DFT results

At the r2SCAN+rVV10 level, Ir2AsO5 (P2/m) shows a net moment of 0.0 μB/atom.
At the DFT (r2SCAN) level, Co2Ni13 (P-1) shows a largest atomic moment of 2.00 μB, a magnetisation of 0.97 T, a size of the spin polarisation at Fermi level of 72 % and a lead of parallel spins over the best other order of 51 meV per magnetic atom.
At the hybrid DFT (HSE06) level, MnP-type FeS shows a calculated band gap of 0.9 eV. Experiment gives FeS (hexagonal troilite, P-62c) a band gap of 0.04 eV.
At the DFT (r2SCAN) level, orthorhombic MnCoB2 (Amm2) shows an energy of formation of -0.3 eV/atom.
At the DFT (r2SCAN) level, orthorhombic LaAuRuO4 (Pmc2_1) shows an energy of formation of -1.9 eV/atom.
According to DFT (r2SCAN), rhombohedral Ni9Pt7 (R-3m) has a net moment of 0.6 μB/atom.
At the DFT (r2SCAN) level, FeNi3Si2 (Pmc21) shows a bulk modulus of 195 GPa.
At the DFT (r2SCAN) level, monoclinic Ba3RhSe5 (P2_1/c) shows a states at Fermi level of 0.15 per eV per atom.